Calculated properties

β′-MgAg, +3% biaxial strain parallel to (001) by DFT (PBEsol) -> calculated band gap 0.00 eV; vs experimental value: unstrained MgAg (Pm-3m): band gap = 0 eV (metallic, no gap)
TiWO5 (space group Cc) by HSEsol -> calculated band gap 3.30 eV
W2MoCrN4 (space group Cm), +0.75% biaxial strain parallel to (100) by DFT (PBE) (remark: doubtful) -> calculated band gap 0.00 eV
ZrGeSiO6 (space group P2) by DFT (PBEsol) -> calculated band gap 4.39 eV
MgCd2Se2Te (space group P3m1) by GW (G0W0@PBE) -> calculated band gap 1.45 eV
SnGeSTe (space group Cm), -2% axial strain in the [010] direction by PBE0@PBE -> calculated band gap 1.14 eV
CaGeCO (space group P3m1) by PW91 -> calculated band gap 0.00 eV
ZrMoO5 (space group I4mm) by r2SCAN meta-GGA -> calculated band gap 1.23 eV
cubic BaSnO3 (space group Pm-3m) by GW (G0W0@PBE) -> calculated band gap 1.50 eV; vs experimental value: band gap = 3.1 eV (perovskite)
zinc-blende ZnS (space group F-43m), -1% axial strain in the [111] direction by GW (G0W0@PBEsol) -> calculated band gap 3.30 eV; vs experimental value: unstrained ZnS (β, F-43m): band gap = 3.54 eV (300 K)
Zn7S4Se3 (space group R3m), ordered R3m structure with 14% unlike-atom pairs by PBE0 -> calculated band gap 3.18 eV
cubic perovskite calcium zirconate, 1.5 GPa by DFT (PBE) -> calculated band gap 3.36 eV
SiS2-type beryllium bromide, -3.6% axial strain in the [001] direction by HSE06@PBE -> calculated band gap 6.53 eV
Ba2TiSnO6 (space group P4/mmm), +2.4% biaxial strain parallel to (001) by DFT (PBEsol) -> calculated band gap 1.75 eV
A15 Nb3Pt (space group Pm-3n), 6 GPa by DFT (PBEsol) -> calculated band gap 0.00 eV; vs experimental value: Nb3Pt (A15, Pm-3n) at ambient pressure: band gap = 0 eV (a metal, no gap)
1T-tin diselenide (space group P-3m1), (0001)-plane biaxial strain: +3%, cell clamped out of plane by PBEsol0 (remark: doubtful: the step to a band edge, which was taken from another method's bands, may not hold here) -> calculated band gap 1.42 eV; vs experimental value: SnSe2 (P-3m1): band gap = 1.0 eV (n-type)
Sr2CaTi2O7 (space group I4mm) by PBEsol+U -> calculated band gap 2.17 eV
HfO2 (space group P42/nmc), +1.5% biaxial strain in the (001) plane by HSE06@PBE -> calculated band gap 6.30 eV; vs experimental value: unstrained HfO2 (phase not stated): band gap = 5.8 eV (approximate value)
MoNi (space group P-6m2) by DFT (PBEsol) -> calculated band gap 0.00 eV
CaHfPt10 (space group P6/mmm) by vdW-DF2 -> calculated band gap 0.00 eV
Fe2PCl (space group P4mm), +2% axial strain in the [110] direction by r²SCAN+rVV10 -> calculated band gap 0.00 eV
Ge3Si3N8 (space group Imm2) by DFT (PBE) -> calculated band gap 2.21 eV
rock-salt PbTe (space group Fm-3m), +2.4% biaxial strain in the (111) plane, other dimensions held by HSE06 hybrid DFT -> calculated band gap 0.96 eV; vs experimental value: unstrained PbTe (Fm-3m): band gap = 0.32 eV (298 K)
GeY2S4 (space group I-4m2), +1.5% axial strain in the [001] direction by HSE06@PBE -> calculated band gap 1.93 eV
ScAl3C3 (space group P6_3/mmc), +2.25% biaxial strain parallel to (0001) by HSEsol -> calculated band gap 0.54 eV
GaAlN2 (space group P3m1), P3m1 order with 33% unlike pairs by PBE0@PBE -> calculated band gap 4.56 eV
CuGaSTe (space group I212121), -1.6% biaxial strain in the (010) plane by PBE+D3(BJ) -> calculated band gap 0.27 eV
ordered Ga0.75Al0.25N (space group Pm), -1.5% biaxial strain parallel to (001) by HSE06@PBE -> calculated band gap 3.85 eV; vs experimental value: Ga0.75Al0.25N (alloy): optical gap = 4.2 eV (film, nanostructure, 10 K, approximate absorption edge, waveguide layer in GaN quantum dot heterostructure, photoluminescence excitation)
AlB3N4 (space group C2/m), -1% biaxial strain in the (001) plane by PBE0@PBE (remark: doubtful: the cell may not be fully relaxed) -> calculated band gap 4.69 eV
Zr4CSb4 (space group I4/mmm) by HSE06+D3(BJ) -> calculated band gap 0.00 eV
Ca3Pt3CdPb (space group R-3m) by DFT (PBE) -> calculated band gap 0.00 eV
Ba2OTe (space group P3m1), 4.5 GPa by r2SCAN meta-GGA -> calculated band gap 1.23 eV; vs experimental value: Ba2OTe (P4/nmm) at ambient pressure: band gap = 2.93 eV (single crystal, optical absorption edge)